Calculated properties

CuYSTe (space group P21/c, monoclinic) by r²SCAN => volume 21.7 Å³ per atom
ZrBiLaPbO6 (space group R3, rhombohedral) by HSE => volume 16.0 Å³ per atom
CaB2S4 (space group I4/m, tetragonal) by MS2 => volume 18.8 Å³ per atom
TiCuInCl6 (space group P312, trigonal), biaxially strained by -0.75% in the (0001) plane by GGA-PBEsol => volume 25.1 Å³ per atom
Al7GaP2As6 (space group Pm, monoclinic), biaxially strained by -1% in the (100) plane by PET-MAD-S 1.6+D3(BJ) (machine-learned potential) => volume 21.7 Å³ per atom
Mo2Lu2C3 (space group C2/m, monoclinic), biaxially strained by -0.75% in the (001) plane by PET-OMat-S (machine-learned potential) => volume 14.1 Å³ per atom
PtHf3Se8 (space group P1, triclinic), biaxially strained by -2% in the (001) plane by SevenNet-l3i5+D3(BJ) (machine-learned potential) => volume 22.5 Å³ per atom
SnPbMgTe3 (space group P3m1, trigonal), +3% uniaxial strain parallel to [0001] by GGA-PBEsol => volume 30.4 Å³ per atom
Cu12AgNiGe2 (space group Imm2, orthorhombic), biaxially strained by -2.4% in the (001) plane by r²SCAN => volume 11.9 Å³ per atom
Cd3Hg2S4Te (space group R3m, rhombohedral), biaxially strained by +2.25% in the (10-10) plane by SOGGA => volume 26.9 Å³ per atom
lanthanum yttrium oxide (space group Imma, orthorhombic), biaxially strained by +1% in the (100) plane by HSE => volume 15.5 Å³ per atom
CdZn3Mg4Te8 (space group C2, monoclinic) by DFT-LDA => volume 30.9 Å³ per atom
BaAuAg (space group C2/m), -1.5% uniaxial strain along [100] by r²SCAN => volume 28.6 Å³ per atom
USb2O6 (space group P-3m1, trigonal) by r²SCAN => volume 13.2 Å³ per atom; vs experiment: USb2O6 (C2/m): volume 14.96 Å³/atom (diffraction)
Hf3B2N (space group P-3m1), +1.2% uniaxial strain along [0001] by PET-OMat-S (machine-learned potential) => volume 13.3 Å³ per atom
GaMnGe (space group P4/nmm, tetragonal), biaxially strained by +2% in the (001) plane by GGA-PBEsol => volume 15.0 Å³ per atom
Ga3In2As2P3 (space group Imm2, orthorhombic) by SevenNet-0 (machine-learned potential) => volume 24.0 Å³ per atom
Ru2NiAl2 (space group I4mm), +1.2% uniaxial strain along [001] by r²SCAN => volume 12.8 Å³ per atom
CrTi3CN (space group Amm2, orthorhombic), UUD spin structure by GGA-PBEsol => volume 11.6 Å³ per atom
Cr3Si-type AlMo3 by DFT-LDA => volume 14.7 Å³ per atom
NiLaO3 (space group Imma, orthorhombic), biaxially strained by -3% in the (001) plane by r²SCAN => volume 10.8 Å³ per atom; vs experiment: unstrained NiLaO3 (R-3c): volume 11.25 Å³/atom (diffraction)
AgInS2 (space group Amm2) by PET-OMAD-S (machine-learned potential) => volume 24.1 Å³ per atom; vs experiment: AgInS2 (R-3m): volume 19.76 Å³/atom (diffraction)
arsenic trichloride (space group R-3, rhombohedral), pressure: 1.5 GPa by HSE06+D3 => volume 27.7 Å³ per atom
Ni2Cu4Pt (space group P-1, triclinic) by EAM (force field) => volume 11.5 Å³ per atom